Computed values

compound, space group, system, functional, result, experimental value
TiSnPtSe6, P3m1, -, r²SCAN+D3(BJ), a 3.706 Å; lattice constant c 17.59 Å; theoretical density 6.630 g/cm^3; average nearest-neighbor distance 2.591 Å, -
Mo2As3, C2/m, -1% [001] uniaxial strain, DFT (r2SCAN), a 13.30 Å; cell length b 3.298 Å; lattice constant c 9.567 Å; theoretical density 7.977 g/cm^3; average nearest-neighbor distance 2.506 Å; shortest bond length from As to its first coordination sphere 2.471 Å, "Mo2As3 (C2/m): b = 3.235, c = 9.643 Å (quoted from ICSD 43184, on the paper's own axes)"
TiNb3Co7Cu, R3m, -3% [11-20] uniaxial strain, DFT (r2SCAN), a 4.735 Å; lattice constant c 23.20 Å; theoretical density 9.062 g/cm^3; average nearest-neighbor distance 2.417 Å; shortest bond length from Ti to its first coordination sphere 2.630 Å; longest Ti–X distance (X = first-shell neighbor) 2.893 Å, -
C12H16CdN2S8, C2/m, -, rVV10, a 16.65 Å; cell length b 7.864 Å; lattice constant c 9.407 Å; theoretical density 1.737 g/cm^3; average nearest-neighbor distance 1.322 Å; conventional-cell β 120.1 °, -
HfTi3CN2, P1, -, DFT (r2SCAN), a 5.880 Å; cell length b 5.940 Å; lattice constant c 6.093 Å; theoretical density 7.356 g/cm^3; average nearest-neighbor distance 2.098 Å; shortest bond length from C to its first coordination sphere 2.081 Å, -
Cs2LiLuI6, I4/mmm, -, hybrid DFT (HSE06), a 8.465 Å; lattice constant c 11.96 Å; theoretical density 4.686 g/cm^3; average nearest-neighbor distance 3.229 Å, -
Ga2Al2PSb3, P1, -, hybrid DFT (HSE06), a 5.979 Å; cell length b 5.979 Å; lattice constant c 7.308 Å; theoretical density 4.595 g/cm^3; average nearest-neighbor distance 2.495 Å, -
ScHI2, R3m, -, HSE06+D3, a 3.789 Å; lattice constant c 23.20 Å; theoretical density 5.176 g/cm^3; average nearest-neighbor distance 2.577 Å; shortest bond length from I to its first coordination sphere 2.966 Å; longest I–X distance (X = first-shell neighbor) 2.967 Å, -
B2 TiPd, -, at 5 GPa, DFT (r2SCAN), a 3.128 Å; theoretical density 8.371 g/cm^3; average nearest-neighbor distance 2.709 Å; shortest bond length from Ti to its first coordination sphere 2.709 Å; longest Ti–X distance (X = first-shell neighbor) 2.709 Å; relative change in volume ΔV/V_0 -2.771 %, TiPd (Pm-3m) at ambient pressure: a = 3.18 Å (diffraction)
ordered Ga0.625Al0.375Te0.125Se0.875, P3m1, under biaxial strain of -1.5% in the (0001) plane, HSE06+D3, a 3.736 Å; lattice constant c 33.49 Å; theoretical density 4.554 g/cm^3; average nearest-neighbor distance 2.456 Å; shortest bond length from Te to its first coordination sphere 2.581 Å; longest Te–X distance (X = first-shell neighbor) 2.581 Å, -
LuScTa2O8, P2, +0.75% biaxial strain in the (100) plane, DFT (r2SCAN), a 4.882 Å; cell length b 5.754 Å; lattice constant c 5.219 Å; theoretical density 8.046 g/cm^3; average nearest-neighbor distance 1.968 Å; shortest bond length from Sc to its first coordination sphere 2.112 Å, -
ZrFeCo4, F-43m, -, DFT (r2SCAN), a 6.733 Å; theoretical density 8.332 g/cm^3; average nearest-neighbor distance 2.513 Å, -